At the r2SCAN+SOC level, Hf3Si2 in P4/mbm shows an atomic volume of 17.9 Å³/atom. According to r²SCAN, Hg4Zn2S3Te3 in P3m1 (at 3 GPa) has a computed band gap of 0.00 eV. At the r²SCAN level, PtCu6In in P-6m2 (at 10 GPa) shows a N(E) within ~0.2 eV of E_F of 0.318 states/eV per atom. At the r2SCAN-L level, Ge4SSeTe2 in Cmmm (remark: doubtful: it includes the strain energy of another functional's geometry) shows an enthalpy of formation of -0.03 eV per atom. According to GGA-PBEsol, Ti2NbTe4 in C2/m (+2.25% biaxial strain in the (001) plane, other dimensions held) has a N(E) within ~0.2 eV of E_F of 0.859 states/eV per atom, a spin polarisation of the electronic states near the Fermi level of 5.61 %, a maximum local spin moment of 0.370 Bohr magnetons, a strain energy per atom of 10.05 meV per atom and a mean in-plane stress σ_∥ (positive = tensile) of 3.311 GPa. According to r²SCAN, Mg2LaTaO6 in R-3 (+2% uniaxial strain parallel to [11-20]) has a strain energy per atom of 3.418 meV per atom and a uniaxial stress (tension positive) of 4.444 GPa. At the r²SCAN level, W2NiPt in P4/mmm shows an atomic volume of 14.3 Å³/atom. According to rev-vdW-DF2, Pt2S2SeTe in P2_1/m has an atomic volume of 20.8 Å³/atom. At the HSE06 level, In2GaAlN4 in Amm2 (+1% uniaxial strain along [100]) shows a computed min. direct gap of 1.869 eV, a median energy of optical transitions of 8.034 eV, a strain energy per atom of 0.919 meV per atom and a uniaxial stress (tension positive) of 2.262 GPa. At the GGA-PBEsol level, Zn2SnGeAs4 in C2 shows an atomic volume of 23.8 Å³/atom. According to GGA-PBEsol, NpNi2Si2 in I4/mmm ((110) plane strained biaxially by +1.5%) has a magnetic moment per atom of 0.00 μB per atom. According to GGA-PBEsol, Cu3GaS6 in Cmmm has an enthalpy of formation of -0.08 eV per atom. At the bond-order (force field) level, zinc-blende CdSe in F-43m (+2.4% biaxial strain in the (110) plane) shows an atomic volume of 28.4 Å³/atom. As measured, unstrained CdSe (P63mc) has a volume of 28.05 Å³/atom (diffraction). According to r²SCAN, Y4Si5Ge3 in C2 has a N(E) within ~0.4 eV of E_F of 0.348 states/eV per atom. At the LDA level, CO2 in P4_2/mnm (relaxed from P42/mnm) (remark: doubtful: it includes the strain energy of another functional's geometry) shows an enthalpy of formation of -1.41 eV per atom. According to r²SCAN, θ-TaN in P-6m2 ((10-10) plane strained biaxially by -2.4%) has a c of 2.815 Å, a mass density of 15.57 g cm⁻³, a ⟨d_NN⟩ of 2.187 Å, a d_min(Ta–first shell) of 2.187 Å, a d_max from Ta to its first coordination shell of 2.215 Å and a strain along the (10-10) plane normal of 1.319 %. When unstrained TaN (P-6m2) is measured, a = 2.94, c = 2.89 Å (single crystal, single-crystal XRD). When unstrained TaN (phase not stated) is measured, the density is 14.1 g/cm³ (X-ray density). According to GGA-PBEsol, Fe6PtPd in Fm-3m (+0.5% uniaxial strain along [001]) has a mass density of 10.68 g cm⁻³, a ⟨d_NN⟩ of 2.590 Å, a d_min(Pd–first shell) of 2.590 Å, a d_max from Pd to its first coordination shell of 2.599 Å and a ⟨ε_⊥⟩ of -0.225 %. At the GGA-PBEsol level, AuAgCo6In4 in P3m1 shows a magnetic moment per atom of 0.60 μB per atom. According to r²SCAN, Cs2Hg2Br2I3Cl in Pm has a d_min(I–first shell) of 2.743 Å and a d_max from I to its first coordination shell of 2.789 Å. At the r2SCAN+rVV10 level, Ni3AgCu2In2 in R3m shows a N(E) within ~0.2 eV of E_F of 0.543 states/eV per atom. According to GGA-PBEsol, LaLuO3 in P3m1 (+1.5% uniaxial strain parallel to [11-20]) (remark: without LO-TO splitting) has a maximum zone-center phonon frequency (no LO-TO splitting) of 517 1/cm. At the M11 level, SiF4 in C2/c shows a computed min. direct gap of 16.33 eV. At the evGW0@r2SCAN level, AgGaOS in P2_1/c shows a computed band gap of 2.14 eV. At the PET-OMat-S (machine-learned potential) level, V2Al in Cmcm (remark: without LO-TO splitting) shows a maximum zone-center phonon frequency (no LO-TO splitting) of 377 1/cm. According to r²SCAN, AlNbO4 in P21212 (+1% biaxial strain in the (100) plane, other dimensions held) has a computed band gap of 2.73 eV. According to r²SCAN, PtSi4 in Ccce (at 5 GPa) has a lattice parameter along the a axis of 5.472 Å, a b of 9.837 Å, a c of 5.501 Å, a mass density of 6.896 g cm⁻³, a ⟨d_NN⟩ of 2.414 Å and a d_min(Pt–first shell) of 2.465 Å. At the GGA-PBEsol level, Hf2FeCo in P4/mmm shows a local orbital moment on the most magnetic species of 0.009 Bohr magnetons. At the r2SCAN+D3(BJ) level, Ti8SnGeN4O2 in Imm2 (-3.6% biaxial strain in the (001) plane, other dimensions held) shows a N(E) within ~0.4 eV of E_F of 0.463 states/eV per atom. At the r2SCAN+rVV10 level, Ir3SiO8 in Immm shows a N(E) within ~0.4 eV of E_F of 0.384 states/eV per atom. According to HSE06, HfRh6Ga in P4/mmm has a computed band gap of 0.00 eV. At the vdW-DF2 level, TiAl2 in Cmmm ((100) plane strained biaxially by +0.75%) shows an atomic volume of 16.8 Å³/atom. When unstrained TiAl2 (Cmmm) is measured, the volume is 16.09 Å³/atom (diffraction). At the GGA-PBEsol level, CoGaGe in Pnma ((001) plane strained biaxially by -1.5%) shows an atomic volume of 14.2 Å³/atom.